Computed values

| Compound | Space group | System | experiment | Functional | Remark | Result |
|---|---|---|---|---|---|---|
| trigonal Nb3C2I | P-3m1 | - | - | PBEsol | - | density of states within about 0.4 eV of the Fermi level 0.474 states/eV per atom |
| tetragonal ordered Mg0.2Cd0.8Se(100) slab | I-4m2 | 8.6 Å thick film | - | PBE+D3(BJ) | - | ionization potential 5.73 eV |
| tetragonal TiSnO4(100) slab | I-4m2 | 7.7 Å thick film | - | PBE | - | electron affinity 4.46 eV |
| ordered Hf0.5Zr0.5O2 | - | slab model of the (010) surface, ~10 Å thick, indexed on the ordered crystal's axes, outermost O replaced by S | - | HSE06@PBE | - | calculated smallest direct gap 3.832 eV |
| orthorhombic Mg3Cu5 | C222 | neutral magnesium vacancy (next to 10 Cu and 2 Mg), 32 atoms per supercell | - | revPBE+D3(BJ) | - | density of states within about 0.4 eV of the Fermi level 0.295 states/eV per atom |
| akimotoite (magnesium metasilicate) | R-3 | - | volume = 8.75 Å³/atom (diffraction) | r2SCAN | - | volume 8.8 Å³ per atom |
| rhombohedral BiSbBr6 | R3 | 2D form, layer count 1 | - | optB88-vdW | - | ionization potential 7.26 eV |
| CdMgS2 | P3m1 | - | - | PBE | - | lattice constant a 4.123 Å; lattice constant c 6.671 Å |
| rhombohedral MgAl | R-3m | indium atom occupying an aluminum lattice site, substituted fraction x = 1/16 | - | PBEsol | - | density of states within about 0.4 eV of the Fermi level 0.434 states/eV per atom |
| cubic ordered Ta0.5Nb0.5Co2 | F-43m | hafnium atom occupying a tantalum lattice site, substituted fraction x = 1/4 | - | PBEsol | doubtful: the average over energy may be far from the value at the Fermi level itself, and can even change the other way | spin polarisation near the Fermi level -8.06 % |
| InGaAlSb3 | P3m1 | - | - | PBEsol | doubtful | shear modulus (Hill average) 23.02 GPa; Young's modulus (Hill average) 59.66 GPa; elastic constant C11 80.38 GPa; elastic constant C12 38.24 GPa; elastic constant C13 26.63 GPa; elastic constant C33 94.79 GPa |
| monoclinic ScInGa2O6 | Cm | - | - | SevenNet-0 (machine-learned potential) | - | volume 12.5 Å³ per atom |
| HfZrCrN3 | P3m1 | neutral H interstitial, 24-atom cell | - | LDA | - | density of states within about 0.4 eV of the Fermi level 0.326 states/eV per atom; spin polarisation near the Fermi level -7.27 %; net spin moment of the cell 7.707 μB; largest spin moment on one atom 1.944 μB |
| zinc-blende InSb | F-43m | - | volume = 33.85 Å³/atom (diffraction) | PBEsol | - | volume 34.7 Å³ per atom |
| L10 NiFe | P4/mmm | (101) surface, 10.3 Å film | - | PBE | - | density of states within about 0.2 eV of the Fermi level 0.880 states/eV per atom; spin polarisation near the Fermi level -61.86 %; largest spin moment on one atom 2.796 μB |
| InGaO3 | Cm | neutral In vacancy (4-fold site), 30-atom cell, from the pure elements | - | PBEsol | - | defect formation energy 7.92 eV |
| monoclinic ordered Sn0.25Si0.25Ge0.5 | Pm | antimony atom occupying a germanium lattice site (site 4 of 6), Sb doping level: 8.33% | - | PBE | doubtful | density of states within about 0.4 eV of the Fermi level 0.161 states/eV per atom |
| ThSiS | I4/mmm | - | - | LDA | doubtful | density of states within about 0.4 eV of the Fermi level 0.209 states/eV per atom |
| orthorhombic Ti2NbN3(001) slab | Immm | 9.2 Å thick film | - | MACE-MPA-0 (machine-learned potential) | - | surface energy 2.28 J/m² |
| rhombohedral ordered Zr0.5Ti0.5N(11-20) slab | R-3m | 6.2 Å thick film | - | PBEsol | doubtful | density of states within about 0.2 eV of the Fermi level 0.509 states/eV per atom |
| W3MoS4Te4 | Pm | - | - | rev-vdW-DF2 | - | mean electron mass 0.53 electron masses |
| trigonal ordered In0.5Ga0.5As(11-20) slab | P3m1 | 6.3 Å thick film | - | PBE | - | surface energy 0.43 J/m² |
| monoclinic ordered Ge1.5Si1.5N4 | Pm | neutral silicon vacancy (site 1 of 3), 28 atoms per supercell | - | PBEsol | - | net spin moment of the cell 4 μB; largest spin moment on one atom 0.591 μB |
| monoclinic Zn4SSeTe2(010) slab | Cm | 10.4 Å thick film | - | HSE06@PBE | - | electron affinity 3.47 eV |
| SrAl2Si2 | P-3m1 | (10-11) surface, 6.5 Å film | - | PBEsol | - | electron affinity 4.08 eV |
| cubic rubidium calcium fluoride | - | neutral rubidium vacancy, vs. pure elements, 40 atoms/cell | - | LDA | doubtful: it includes the strain energy of another functional's geometry | defect formation energy 6.83 eV |
| tetragonal lanthanum niobate | - | strontium atom occupying a lanthanum lattice site, substituted fraction x = 1/4 | - | PBE | - | net spin moment of the cell 1 μB; largest spin moment on one atom 0.071 μB |
| rhombohedral cobalt titanate | R-3 | niobium atom occupying a titanium lattice site, substituted fraction x = 1/8 | - | r2SCAN | - | net spin moment of the cell 23 μB; largest spin moment on one atom 2.531 μB |
| orthorhombic TiCoNi2Al2(010) slab | Amm2 | 4.1 Å thick film | - | PBEsol | - | work function 4.72 eV |
| rock-salt zirconium nitride | - | neutral nitrogen vacancy, 32-atom supercell, N-rich conditions | - | PET-OMat-S (machine-learned potential) | - | defect formation energy 3.33 eV |
| hexagonal niobium carbide | P63/mmc | - | NbC (Fm-3m): volume = 11.16 Å³/atom (diffraction) | r2SCAN | - | volume 11.2 Å³ per atom |
| cubic Li3In | Fm-3m | silver atom occupying a lithium lattice site (next to 8 Li), substituted fraction x = 1/24 | - | vdW-DF-cx | - | density of states within about 0.4 eV of the Fermi level 0.377 states/eV per atom |